SG4 run on Y3C (R-3m) finished: energy of formation = -0.17 eV per atom
vdW-DF run on tetragonal B₅PN₂Sb₂ (I4̄m2, tetragonal) finished: energy of formation = 0.33 eV per atom
r²SCAN run on r-Al₂Ti finished: energy of formation = -0.48 eV per atom
HSE run on monoclinic Mo₃Si₅Ge (C2, monoclinic) finished: energy of formation = -0.44 eV per atom
MACE-MPA-0 (machine-learned potential) run on rhombohedral CuB₂GeO₆ (R3̄, rhombohedral) finished: energy of formation = -1.90 eV per atom
HSE run on monoclinic NbTaLa₂N₄O₂ (Pm, monoclinic) finished: energy of formation = -2.02 eV per atom
GGA-PBEsol run on Ca2Si3O8 (C2/m) finished: energy of formation = -2.97 eV per atom
RPA@r2SCAN run on Re2GaC (P-6m2) finished: energy of formation = 0.16 eV per atom
MS2 run on hexagonal ZnSe (P6₃/mmc, hexagonal) (remark: doubtful: it includes the strain energy of another functional's geometry) finished: energy of formation = -0.36 eV per atom [measured: ZnSe (F-43m): formation enthalpy -163 kJ/mol (298 K)]
rSCAN run on HfCuGa (Pnma) (remark: doubtful: it includes the strain energy of another functional's geometry) finished: energy of formation = -0.44 eV per atom
DFT-LDA run on monoclinic Sn₂Cd₄S₃Se₃ (Cm, monoclinic) (remark: doubtful: it includes the strain energy of another functional's geometry) finished: energy of formation = -0.51 eV per atom
GGA-PBEsol run on Hf4BN3 (Pm-3m) finished: energy of formation = -1.70 eV per atom
MS-PBEl run on rhombohedral Sn₂TiS₃Se₃ (R3, rhombohedral) (remark: doubtful: it includes the strain energy of another functional's geometry) finished: energy of formation = -0.56 eV per atom
MACE-MPA-0 (machine-learned potential) run on tetragonal Pt₅Fe₃Mn₂ (P4/mmm, tetragonal) (remark: not the ground state) finished: energy of formation = -0.27 eV per atom
r²SCAN run on hexagonal NiSe₂ (P6₃/mmc, hexagonal) (remark: doubtful: it includes the strain energy of another functional's geometry) finished: energy of formation = -0.14 eV per atom [measured: NiSe2 (Pa-3): formation enthalpy -108.9 kJ/mol (298 K, quoted from Gmelin's Handbook of Inorganic Chemistry)]
optB88-vdW run on tetragonal PdRhV₂ (P4/mmm, tetragonal) (remark: doubtful: it includes the strain energy of another functional's geometry) finished: energy of formation = -0.29 eV per atom
DFT-LDA run on monoclinic C₁₂H₁₄N₂O₂Te₄ (P2₁/c, monoclinic) (remark: doubtful: it includes the strain energy of another functional's geometry) finished: energy of formation = -0.10 eV per atom
DFT-LDA run on monoclinic PbLiNaK₂O₄ (Cm, monoclinic) (remark: doubtful: it includes the strain energy of another functional's geometry) finished: energy of formation = -1.66 eV per atom
MACE-MPA-0 (machine-learned potential) run on orthorhombic AlTlCu₂Se₄ (Aem2, orthorhombic) finished: energy of formation = -0.41 eV per atom
HSE run on tetragonal GeZr₂C₂Sn (I4̄m2, tetragonal) finished: energy of formation = 0.33 eV per atom
GGA-PBEsol run on Ni7Al (I4/mmm) finished: energy of formation = -0.21 eV per atom
DFT-LDA run on tetragonal Zn₂Pd₅Mg (I4/mmm, tetragonal) (remark: doubtful: it includes the strain energy of another functional's geometry) finished: energy of formation = -0.55 eV per atom
rev-vdW-DF2 run on Ag2O (R-3m) finished: energy of formation = -0.06 eV per atom [measured: Ag2O (Pn-3m): formation enthalpy -0.1073 eV/atom (298.15 K)]
GGA-PBEsol run on orthorhombic BiCuPdSeS (Cmc2₁, orthorhombic) finished: energy of formation = -0.29 eV per atom
r²SCAN run on CaLaCo4As4 (P4/mmm) finished: energy of formation = -0.69 eV per atom
r2SCAN+rVV10 run on monoclinic CuAg (P2₁/m, monoclinic) (remark: doubtful: it includes the strain energy of another functional's geometry) finished: energy of formation = 0.10 eV per atom
DFT-LDA run on orthorhombic Sc₅As₄Se (Immm, orthorhombic) (remark: doubtful: it includes the strain energy of another functional's geometry) finished: energy of formation = -1.59 eV per atom
WC run on CdTe2O5 (C2/c) (remark: doubtful: it includes the strain energy of another functional's geometry) finished: energy of formation = -1.11 eV per atom
BEEF-vdW run on tetragonal InRuTiSc (P4mm, tetragonal) finished: energy of formation = -0.47 eV per atom
revTPSS run on PbTa2O6 (P4/mmm) finished: energy of formation = -2.48 eV per atom
GGA-PBEsol run on cubic SnSiC₄As₈ (P4̄3m, cubic) finished: energy of formation = 1.72 eV per atom
vdW-DF-cx run on GeSnO3 (R3m) finished: energy of formation = -1.37 eV per atom